{"formula": "Sb3Te4", "sg": "P63/m", "case": "on the lattice of Sb3Se4", "xc": "r2SCAN meta-GGA", "average nearest-neighbor distance [angstrom]": 2.963, "first-shell ⟨d⟩ at the Te site [angstrom]": 3.024}
{"formula": "ordered ScTa0.5Nb0.5O4", "sg": "Pnc2, No. 30", "case": "+2.4% biaxial strain in the (001) plane, other dimensions held", "xc": "DFT (PBEsol)", "remark": "doubtful: two programs disagree under PBEsol", "strain energy E_s [meV per atom]": 17.66}
{"formula": "Pt2B", "sg": "P63/mmc, No. 194", "xc": "HSE06 hybrid DFT", "theoretical band gap [eV]": 0.00}
{"formula": "FeMnAl2", "sg": "P4/mmm, No. 123", "xc": "r2SCAN meta-GGA", "remark": "doubtful: it relaxed to a cell whose proportions differ from the given one's by over 8%", "DOS within ~0.2 eV of E_F [states/eV per atom]": 0.687, "average electron speed at the Fermi level [10⁵ m/s]": 3.599, "spin polarization around the Fermi energy [%]": -57.18, "single-crystal elastic constant C11 [GPa]": -19.64, "single-crystal elastic constant C12 [GPa]": 235.5, "single-crystal elastic constant C13 [GPa]": 68.68}
{"formula": "V2WSiGe5", "sg": "P1, No. 1", "case": "-3.6% uniaxial strain along [010]", "xc": "DFT-LDA", "DOS within ~0.2 eV of E_F [states/eV per atom]": 0.517}
{"formula": "MnAlSn", "sg": "P4/nmm, No. 129", "case": "spins up-down-up-down", "xc": "r2SCAN meta-GGA", "theoretical band gap [eV]": 0.00}
{"formula": "Fe3In", "sg": "Fm-3m, No. 225", "xc": "v2-sregTM", "magnetic moment per atom [μB/atom]": 1.77}
{"formula": "ordered Hg0.4Cd0.6Se0.6Te0.4", "sg": "R3m, No. 160", "xc": "PET-OMat-S (machine-learned potential)", "minimum optical phonon frequency ω_min at the Γ point (imaginary modes negative) [cm^-1]": 18.27}
{"formula": "FeCo4Ni4", "sg": "I4/mmm, No. 139", "xc": "MS1", "magnetic moment per atom [μB/atom]": 1.38}
{"formula": "Li3VSe4", "sg": "Imm2", "xc": "MACE-MPA-0 (machine-learned potential)", "V/N [Å³/atom]": 26.3}
{"formula": "C18H8N4O2", "sg": "C2/m, No. 12", "case": "at 1.5 GPa", "xc": "rVV10", "remark": "doubtful", "conduction-band effective mass [m₀]": 1.23}
{"formula": "PdCu4Ag", "sg": "F-43m", "xc": "r2SCAN meta-GGA", "lattice parameter a [angstrom]": 6.802, "D_calc [g/cc]": 9.888, "average nearest-neighbor distance [angstrom]": 2.542}
{"formula": "TaIr3", "sg": "I4/mmm, No. 139", "xc": "DFT (PBEsol)", "bulk modulus B [GPa]": 352}
{"formula": "Pb3In2Zn2P4", "sg": "P-3m1, No. 164", "xc": "HSE06 hybrid DFT", "theoretical band gap [eV]": 0.00}
{"formula": "CmS2", "sg": "P21/m", "case": "-0.8% uniaxial strain along [001]", "xc": "PBEsol+D4", "largest single-site spin moment (m_max) [μ_B]": 6.495, "strain energy E_s [meV per atom]": 0.560, "uniaxial stress (+ tensile, − compressive) [GPa]": -1.187}
{"formula": "La2SnBr2", "sg": "P-3m1", "xc": "vdW-DF-C09", "single-crystal elastic constant C44 [GPa]": 29.26, "Poisson's ratio (Voigt–Reuss–Hill average)": 0.311}
{"formula": "Pt3Pd5", "sg": "I-4m2, No. 119", "xc": "PET-OMat-S (machine-learned potential)", "minimum optical phonon frequency ω_min at the Γ point (imaginary modes negative) [cm^-1]": 82.46}
{"formula": "Cs2InH4F", "sg": "P4/mmm, No. 123", "xc": "DFT (PBEsol)", "remark": "without LO-TO splitting", "highest phonon wavenumber at q = 0 (without LO–TO splitting) [cm^-1]": 1394}
{"formula": "CdPb4S4Se", "sg": "R3m, No. 160", "case": "+2.25% uniaxial strain along [11-20], other dimensions held", "xc": "GW (G0W0 from r²SCAN)", "theoretical band gap [eV]": 0.98}
{"formula": "ordered Hf0.5Zr0.5Ga", "sg": "C2, No. 5", "xc": "r2SCAN meta-GGA", "formation energy [eV per atom]": -0.67}
{"formula": "BaCuSbTe3", "sg": "P21/m, No. 11", "xc": "SG4", "formation energy [eV per atom]": -0.62}
{"formula": "La2PtP2", "sg": "P63/mmc, No. 194", "xc": "HSE06 hybrid DFT", "DOS within ~0.2 eV of E_F [states/eV per atom]": 0.172}
{"formula": "ordered ZnS0.5Se0.25Te0.25", "sg": "P3m1, No. 156", "xc": "Stillinger-Weber (force field)", "V/N [Å³/atom]": 22.9}
{"formula": "Y4As3Bi", "sg": "Cmmm, No. 65", "xc": "MS-PBEl", "remark": "doubtful: it includes the strain energy of another functional's geometry", "formation energy [eV per atom]": -1.44}
{"formula": "PF3", "sg": "P63, No. 173", "case": "at 1 GPa", "xc": "rev-vdW-DF2", "V/N [Å³/atom]": 15.8}
{"formula": "UIr", "sg": "P21/c, No. 14", "case": "+4.5% uniaxial strain along [010]", "xc": "HSE06 hybrid DFT", "DOS within ~0.4 eV of E_F [states/eV per atom]": 0.583, "spin polarization around the Fermi energy [%]": 22.15, "largest single-site spin moment (m_max) [μ_B]": 1.850, "measured": "unstrained UIr (P21/c): ordered moment = 0.6 μB (for U)"}
{"formula": "WO3", "sg": "Pbcn", "xc": "r2SCAN meta-GGA", "remark": "doubtful: the result may have an error that comes from the set-up or the analysis", "harmonic average of the effective mass of holes over crystal directions [m₀]": 1.941}
{"formula": "ordered Hf0.2Zr0.8SeTe", "sg": "P3m1, No. 156", "case": "+1.5% uniaxial strain along [1-100]", "xc": "HSE06 hybrid DFT", "theoretical band gap [eV]": 0.00}
{"formula": "Zn2SnGeAsSb3", "sg": "P1", "case": "at 1 GPa", "xc": "DFT (PBEsol)", "V/N [Å³/atom]": 27.5}
{"formula": "Ag12In3Bi", "sg": "Im-3m, No. 229", "case": "-1.2% uniaxial strain along [001]", "xc": "PET-OMAD-S (machine-learned potential)", "strain energy E_s [meV per atom]": 0.288, "uniaxial stress (+ tensile, − compressive) [GPa]": -0.394}
{"formula": "C6H4S4", "sg": "P21/c, No. 14", "case": "at 3 GPa", "xc": "HSE06+D3(BJ)", "conduction-band effective mass [m₀]": 1.05}
{"formula": "Nb2CoCu", "sg": "I4/mmm, No. 139", "xc": "HSE06 hybrid DFT", "theoretical band gap [eV]": 0.00}